According to TM, SnGeS2Se2 in Cm has a calculated E_g^dir of 0.683 eV.
According to r2SCAN, a Re_Mn center in CrMnPd6 in P4/mmm, No. 123 (on 1 of 4 sublattice sites) has an electronic density of states near the Fermi level (within about 0.4 eV) of 0.991 states/eV per atom, a spin polarization ratio near the Fermi energy of 31.96 %, a total spin magnetic moment of the cell of 27.1 Bohr magnetons and a max. atomic spin moment m_s of 4.332 Bohr magnetons.
At the MS-B86bl level, a neutral V_Pt center in PtAg5 in P4/mmm, No. 123 (in the platinum-rich limit, using a cell of 24 atoms) (remark: doubtful: it includes the strain energy of another functional's geometry) shows an E_f of 0.80 eV.
According to LDA, the (001) surface of Cu2ZrTe3 in C2/m (7.1 Å film) (remark: doubtful: it includes the strain energy of another functional's geometry) has a specific surface energy of 0.42 J/m2.
At the PBEsol level, BaIrAlO6 in P312, No. 149 shows a shear modulus (VRH average) of 36.62 GPa, an E_VRH of 97.42 GPa, a C11 of 189.2 GPa, a C12 of 91.70 GPa, a C13 of 57.64 GPa and a C33 of 112.7 GPa.
According to r²SCAN+SOC, a neutral B vacancy (9-fold site) in TaRuB in Pmma (36-atom cell) has an electronic density of states near the Fermi level (within about 0.4 eV) of 0.415 states/eV per atom.
According to HSEsol, the (1 1 0) cubic CsK2Sb surface (12.1 Å thick film) has a VBM depth below vacuum of 2.72 eV. When CsK2Sb (Fm-3m) is measured, the ionisation energy is 2.1 eV (film).
According to optPBE-vdW, an Al_Ta center in Ta2Si in I4/mcm, No. 140 (on 1 of 16 sublattice sites) has an electronic density of states near the Fermi level (within about 0.4 eV) of 0.579 states/eV per atom.
At the r2SCAN level, a neutral Pd_Mg center (site 1 of 3) in Mg2Pd3Sb in P-3m1, No. 164 (36 atoms/cell) shows an average nearest-neighbor outward relaxation at the defect site of 0.105 angstrom and a maximum host-atom displacement of 0.142 angstrom.
According to WC, the (1 0 0) Cu2Ge surface in P4/nmm, No. 129 (9.2 Å thick film) (remark: doubtful: it includes the strain energy of another functional's geometry) has a specific surface energy of 1.43 J/m2.
According to PBEsol, the (0 1 0) Zr3Ru2Si4 surface in C2/m, No. 12 (4.0 Å thick film) has a workfunction of 4.36 eV.
At the TM level, Zr3NiIrPdAl3 in P-6, No. 174 shows an electronic density of states near the Fermi level (within about 0.4 eV) of 0.473 states/eV per atom.
According to HSE06, the (010) surface of Y2Hf2N3 in C2/m (5.0 Å film) has a workfunction of 2.97 eV.
According to r2SCAN, Mo2Co2IrSi4 in Cm, No. 8 has an electronic density of states near the Fermi level (within about 0.4 eV) of 0.579 states/eV per atom and an excess enthalpy over a mechanical mixture of Imm2 Mo2Co3Si4 and Imm2 Mo2Ir3Si4 of 24.14 meV/atom.
At the SevenNet-0 (machine-learned potential) level, Rb2CaZn2Se2S2 in Cm, No. 8 shows a cell volume per atom of 27.6 Å³/atom.
According to PBEsol, MgAl2B6 in P6/mmm has a lowest optical phonon frequency at Γ (imaginary shown as negative) of 249.4 cm⁻¹.
At the WC level, the (1 1 0) MgY5Sc4 surface in P4/mmm, No. 123 (7.3 Å thick film) shows a calculated band gap of 0.00 eV.
At the PBEsol+DMFT level, a Mg_Co center in Heusler Co2MnGa in Fm-3m, No. 225 (on 1 of 16 sublattice sites) shows a maximum long-time d-shell magnetic moment in the paramagnetic phase of 3.333 Bohr magnetons and a largest instantaneous d-shell moment m_inst of 3.530 Bohr magnetons.
According to LDA, the (10-10) Y3CuAl3Si2 surface in P-62m, No. 189 (11.9 Å thick film) has a workfunction of 3.18 eV.
At the HSE06 level, WCo5Al4 in P4/mmm, No. 123 (remark: doubtful: it includes the strain energy of another functional's geometry) shows a heat of formation of -0.27 eV/atom.
According to PET-OMat-S (machine-learned potential), LaIr2GaGe in P4/nmm, No. 129 has a cell volume per atom of 19.1 Å³/atom.
According to MS2, Al2SiS in I-42d, No. 122 has a reciprocal of the direction-averaged inverse hole effective mass of 0.651 m_e.
At the HSE06 level, Zr4GeC2S in P-6m2, No. 187 shows a calculated band gap of 0.00 eV.
At the HSE06 level, the (11-20) HfZrBiSb surface in P-3m1, No. 164 (4.1 Å thick film) (remark: doubtful: it includes the strain energy of another functional's geometry) shows a specific surface energy of 0.74 J/m2.
At the PET-OMat-S (machine-learned potential) level, a Sn_Pt center in Pt3Bi2Se2 in I2_13, No. 199 (on 1 of 12 sublattice sites) shows a substitution energy of 1.05 eV.
At the LDA level, CaFAt in P4/nmm, No. 129 (remark: doubtful: it includes the strain energy of another functional's geometry) shows a heat of formation of -2.92 eV/atom.
According to r2SCAN, Ga2AlNP2 in I-4m2, No. 119 has a reciprocal of the direction-averaged inverse hole effective mass of 0.302 m_e.
According to HSE06, a Cr_Ge center in diamond-cubic Ge (on 1 of 54 sublattice sites) has a total spin magnetic moment of the cell of 2 Bohr magnetons and a max. atomic spin moment m_s of 3.101 Bohr magnetons.
According to SevenNet-l3i5 (machine-learned potential), the (0001) MnAu3 surface in P6_3/mmc, No. 194 (11.7 Å thick film) (remark: not the ground state) has a specific surface energy of 0.65 J/m2.
At the HSE06 level, the (11-20) surface of CoNiCu2 in P3m1 (5.0 Å film) (remark: doubtful) shows a workfunction of 4.22 eV.
At the BEEF-vdW level, the (1 0 1) RhCo4 surface in I4/mmm, No. 139 (10.1 Å thick film) shows a magnetic moment of 1.51 μ_B/atom.
At the LDA level, a (001) film of Fe4Zn3 (slab thickness ca. 10 Å, Miller indices {100} in the underlying cubic lattice, Hg substitution at the outermost Zn positions) shows a magnetic moment of 0.97 μ_B/atom.